{"formula": "ClIMgO2PbSr", "sg": "Cm, no. 8", "xc": "HSE06 hybrid DFT", "remark": "without LO-TO splitting", "top optical phonon [cm-1]": 604}
{"formula": "AlIn2Mg3Y6", "sg": "Immm, no. 71", "xc": "GGA-PBEsol", "longitudinal speed of sound in a polycrystal [km/s]": 4.626, "transverse speed of sound in a polycrystal [km/s]": 2.648, "elastic Debye temperature [K]": 299.1}
{"formula": "Ga2AlN2P", "sg": "Imm2", "case": "+1% biaxial strain in the (100) plane", "xc": "MACE-MPA-0 (machine-learned potential)", "energy relative to the unstrained cell [meV/atom]": 1.889, "mean in-plane stress, positive in tension [GPa]": 2.143}
{"formula": "scandium disilicide", "sg": "Cmcm, no. 63", "lab value": "ScSi2 (P6/mmm): volume 15.02 Å³/atom (diffraction)", "xc": "HSE06 hybrid DFT", "volume [Å³/atom]": 16.6}
{"formula": "Mg2Pb2S3Se", "sg": "R3m, no. 160", "xc": "HSE06 hybrid DFT", "energy of formation [eV/atom]": -0.91}
{"formula": "Rh2RuTi3", "sg": "P4/mmm, no. 123", "xc": "PET-OMat-S (machine-learned potential)", "remark": "without LO-TO splitting", "top optical phonon [cm-1]": 275}
{"formula": "Pb3SSe2", "sg": "C2/c, no. 15", "xc": "rev-vdW-DF2", "theoretical band gap [eV]": 0.38}
{"formula": "IrRu", "sg": "P4/nmm, no. 129", "xc": "r2SCAN meta-GGA", "resistivity times mean free path, ρλ (in the basal plane) [10⁻¹⁶ Ω m²]": 3.953, "resistivity times mean free path, ρλ (along c) [10⁻¹⁶ Ω m²]": 4.948}
{"formula": "CuI6Sr2", "sg": "C2/m, no. 12", "xc": "r²SCAN+rVV10", "net moment [μB/atom]": 0.10}
{"formula": "Ag4Te4Ti", "sg": "I-42m, no. 121", "case": "(110) plane strained biaxially by -3%", "xc": "GAM", "volume [Å³/atom]": 31.8}
{"formula": "TiCoGe", "sg": "P-62m", "case": "-1.2% uniaxial strain along [11-20]", "xc": "DFT-LDA", "density of states within about 0.2 eV of the Fermi level [states/eV per atom]": 0.883, "largest spin moment on one atom [μB]": 0.003}
{"formula": "Cd4S3Te", "sg": "P3m1", "xc": "r2SCAN meta-GGA", "remark": "without LO-TO splitting", "top optical phonon [cm-1]": 290}